Within r2SCAN+rVV10, O1 Se1 V1 (space group C2/m) is found to have a net magnetization of 0.0 Bohr magnetons per atom.

Ir2 O1 S3 (space group P2/m) was studied in r2SCAN+rVV10, where its V/N equals 15 Å³ per atom.

Within r2SCAN+U, F1 O4 P1 V2 (space group I4_1/amd) is found to have a site magnetic moment (max.) of 2.22 μB, a Js of 0.00 T and an energetic preference for ferromagnetism over the lowest-lying alternative ordering of -192 meV per magnetic atom.

Within DFT-r2SCAN, B3 Be21 Fe4 (space group R-3m) is found to have a shear modulus G of 160 GPa and a modulus of elasticity of 359 GPa.

Within r2SCAN+U, Hg1 Ni6 O7 (space group P-3m1) is found to have an enthalpy of formation of -1.1 eV per atom.

Bi1 O6 Sc3 (space group R-3) (NSP calculation) was studied in r2SCAN+rVV10, where its enthalpy of formation equals -3.2 eV per atom.

Hg1 P1 Rb2 (space group R-3m) was studied in DFT-r2SCAN, where its V/N equals 36 Å³ per atom.

cubic CoSe2 (space group Pa-3) (double counting: fixed, bands: r2scan, kelvin: 600) was studied in r2SCAN+DMFT at 600 K with a fixed double counting, where its magnetic-ion character at the poorer band edge in DMFT, set to 0 if gapless or if a wide band determines the gap equals 0.00 %.

Within DFT-r2SCAN, niobium dinitride (space group P4/mmm) is found to have a density of 5.66 g/cm³, an energy above the lowest-energy combination of other phases of 161 meV per atom, a crystal binding energy relative to isolated atoms of 6.13 eV per atom and a DOS at EF of 0.37 per eV per atom.

Bi3GaTe6 (space group P21/c) was studied in DFT-r2SCAN, where its net magnetization equals 0.0 Bohr magnetons per atom.

Mg5 Ni3 O8 (space group I4/mmm) was studied in DFT-r2SCAN, where its fully quasi-harmonic mean linear thermal expansivity at T = 300 K computed with r2SCAN equals 10.7 ppm/K and its absolute ratio of negative- to positive-Grüneisen mode contributions to thermal expansion at 300 K, calculated with r²SCAN equals 0.00 %.

Within DFT-r2SCAN, Cu1 O6 Sc2 Te1 (space group P2_1/c) is found to have a V/N of 12 Å³ per atom.

SrCu2F6 (space group C2/c) was studied in r2SCAN+rVV10, where its site magnetic moment (max.) equals 0.76 μB, its Js equals 0.00 T and its energetic preference for ferromagnetism over the lowest-lying alternative ordering equals -13 meV per magnetic atom.

Within DFT-r2SCAN, a Co4 Fe3(112) slab (space group I4/mmm) is found to have a surface energy per unit area of 2.9 J/m^2.

Within AFQMC on the volume (with the RPA's size correction), caesium telluride (space group Fm-3m) is found to have a V_AFQMC of 57.93 Å³ per atom, a ΔV/V (AFQMC − DFT) of -0.1 % and a bulk modulus from auxiliary-field quantum Monte Carlo of 12 GPa.

Within DFT-r2SCAN, Ag3GaSiO5 (space group P2/c) is found to have an enthalpy of formation of -1.4 eV per atom.

Ga1 Mo1 Sb1 Se5 (space group P1) was studied in r2SCAN+rVV10, where its enthalpy of formation equals -0.5 eV per atom.

Within r2SCAN+U, Ba6 Ir1 Ni3 O18 Sc2 (space group R-3m) is found to have a V/N of 13 Å³ per atom.

Ag1 Cd2 O4 Tl1 (space group P4/mmm) was studied in DFT-r2SCAN, where its net magnetization equals 0.0 Bohr magnetons per atom.

As measured, Sb2Te3 (R-3m) has a density of 6.57 g/cm³ and a cohesive energy of 2.53 eV per atom (heats of formation). rhombohedral Sb2Te3 (space group R-3m) was studied in r2SCAN+rVV10, where its density equals 6.33 g/cm³ and its crystal binding energy relative to isolated atoms equals 2.75 eV per atom.

When Ti3SiC2 (P63/mmc) is measured, the volume is 11.89 Å³/atom (diffraction). titanium silicocarbide (space group P6_3/mmc) was studied in DFT-r2SCAN, where its V/N equals 12 Å³ per atom.

Within DFT-r2SCAN, Ca2 O5 Y2 (space group C2/m) is found to have a V/N of 15 Å³ per atom.

Ni2In2O5 (space group P1) was studied in r2SCAN+U, where its net magnetization equals 0.0 Bohr magnetons per atom.

Within DFT-r2SCAN, BaMoAgP3 (space group Pm) is found to have a V/N of 22 Å³ per atom.

Fe2Al5Ge3 (space group Cmc21) was studied in DFT-r2SCAN, where its site magnetic moment (max.) equals 1.52 μB, its Js equals 0.00 T, its abs((N_↑ − N_↓)/(N_↑ + N_↓)) at EF equals 0.00 % and its energetic preference for ferromagnetism over the lowest-lying alternative ordering equals -22 meV per magnetic atom.

Cu3 O5 Sn1 (space group P1) was studied in r2SCAN+rVV10, where its site magnetic moment (max.) equals 0.69 μB, its Js equals 0.00 T and its energetic preference for ferromagnetism over the lowest-lying alternative ordering equals -19 meV per magnetic atom.

When Ag2Te (P21/c) is measured, the cohesive energy is 2.82 eV per atom (heats of formation). When Ag2Te (hessite, III, monoclinic, P21/c) is measured, the density is 8.405 g/cm³ (298 K, X-ray density). Within r2SCAN+rVV10, Ag2Te (space group Pnma) (no spin) is found to have a density of 8.41 g/cm³, a crystal binding energy relative to isolated atoms of 3.02 eV per atom and a DOS at EF of 0.019 per eV per atom.

Co1 Na1 O4 Ta1 (space group C2/m) was studied in r2SCAN+U, where its density equals 6.51 g/cm³ and its energy above the lowest-energy combination of other phases equals 185 meV per atom.

Br1 Mg2 Sb1 Se3 (space group P-3m1) was studied in r2SCAN+rVV10, where its density equals 3.90 g/cm³, its energy above the lowest-energy combination of other phases equals 181 meV per atom and its crystal binding energy relative to isolated atoms equals 3.21 eV per atom.

Within r2SCAN+U+rVV10, Bi2 Co1 O6 Sn1 (space group Pc) is found to have a density of 8.75 g/cm³ and an energy above the lowest-energy combination of other phases of 41 meV per atom.

Within r2SCAN+U, Li3 Mg1 Ni3 O8 Ru1 (space group Cmm2) is found to have an enthalpy of formation of -1.8 eV per atom.

Within DFT-r2SCAN, WRe3C4 (space group P-6m2) is found to have an enthalpy of formation of 0.1 eV per atom.